DFT results

KLiNb2O6 in R3 by MACE-MPA-0+D3(BJ) (machine-learned potential) => lowest optical phonon at the zone centre (negative if imaginary) 74.51 cm⁻¹
InAu2 in P63/mmc, No. 194 by PW91 => calculated band gap 0.00 eV
GaBSb2 in R3m by DFT (PBEsol) (remark: doubtful: it includes the strain energy of another functional's geometry) => formation energy 0.30 eV per atom
SiC in Cm by DFT (PBEsol) => volume 10.5 Å³ per atom; vs measured: SiC (R3m): volume 10.33 Å³/atom (diffraction)
thortveitite (scandium disilicate) by DFT (PBE) (remark: without LO-TO splitting) => highest zone-center phonon 1111 cm⁻¹
Ga2Al2SnO8 in C2/m, +3% uniaxial strain along [001] by DFT (PBE) => volume 11.5 Å³ per atom
wurtzite GaP in P63mc, +2.4% uniaxial strain along [11-20], other dimensions held by DFT-LDA => calculated smallest direct gap 1.003 eV; vs measured: GaP (P63mc): band gap 2.19 eV (nanostructure, film, 10 K, photoluminescence excitation)
TiW in Cmmm, +3% uniaxial strain along [010], other dimensions held by DFT (PBEsol) => density of states within about 0.2 eV of the Fermi level 1.351 states/eV per atom, mean Fermi velocity 4.069 10⁵ m/s, energy relative to the unstrained cell 13.82 meV/atom, uniaxial stress, positive in tension 9.211 GPa
WPb2TeO8 in I-4, No. 82 by LAK => formation energy -1.77 eV per atom
NbTa2K3O9 in P4/mmm, No. 123 by DFT (PBEsol) => lattice constant a 3.986 Å, lattice constant c 11.96 Å, density 6.260 g/cm³, mean distance to the nearest neighbour 2.157 Å
cubic barium stannate in Pm-3m, No. 221 by DFT (PBE) => volume 15.1 Å³ per atom; vs measured: volume 13.87 Å³/atom (diffraction)
tetragonal double perovskite CoIrSr2O6 by PET-OMat-S (machine-learned potential) => elastic constant C11 190.7 GPa, elastic constant C12 61.09 GPa, elastic constant C13 103.9 GPa, elastic constant C33 169.0 GPa, elastic constant C44 -30.79 GPa
BCT-zinc oxide by AM05 => energy relative to the wurtzite structure 25.82 meV/atom
SnGe2SiO8 in Pm, No. 6 by MACE-MPA-0 (machine-learned potential) => lowest optical phonon at the zone centre (negative if imaginary) 139.5 cm⁻¹
Tl2InVF6 in Fm-3m by DFT (PBEsol) => volume 17.6 Å³ per atom
Zn2Mg2S3Se in P3m1, No. 156 by MACE-MPA-0 (machine-learned potential) => volume 22.6 Å³ per atom
SbVSe4 in P-6m2, No. 187, -1% equibiaxial strain in (0001) by PBE+D3(BJ) => lattice constant a 3.430 Å, lattice constant c 12.93 Å, density 6.160 g/cm³, mean distance to the nearest neighbour 2.645 Å, shortest distance from Se to its first shell of neighbours 2.520 Å, longest distance from Se to its first shell of neighbours 2.770 Å
AlAg in Cmmm, No. 65, at a pressure of 2.5 GPa by DFT (r2SCAN) => longest distance from Ag to its first shell of neighbours 2.877 Å, change in volume -2.433 %
Mg2Co3Fe3C2 in P4mm, No. 99, uniaxially strained by +1% along [110] by DFT (PBEsol) => lattice constant a 3.763 Å, lattice constant c 7.503 Å, density 6.519 g/cm³, mean distance to the nearest neighbour 2.025 Å, shortest distance from Co to its first shell of neighbours 1.866 Å, longest distance from Co to its first shell of neighbours 1.881 Å
Sn2PbO3 in P21/m, No. 11 by PBE+D3(BJ) (remark: doubtful: it includes the strain energy of another functional's geometry) => formation energy -1.28 eV per atom
Al6PAs3Sb2 in P3m1, No. 156, +0.8% equibiaxial strain in (10-10) by DFT (PBE) (remark: doubtful: the gap is so narrow that the bands may be inverted) => electron effective mass 0.13 electron masses
Sc2O3 in P-3m1 by DFT (PBE) => calculated smallest direct gap 3.922 eV; vs measured: Sc2O3 (bixbyite, Ia-3): band gap 6.3 eV
PtNbSe2Te2 in P2/m, No. 10 by r²SCAN+rVV10 => density of states within about 0.2 eV of the Fermi level 0.657 states/eV per atom
AlGa2N3 in I-4m2, No. 119 by DFT (PBE) => volume 11.4 Å³ per atom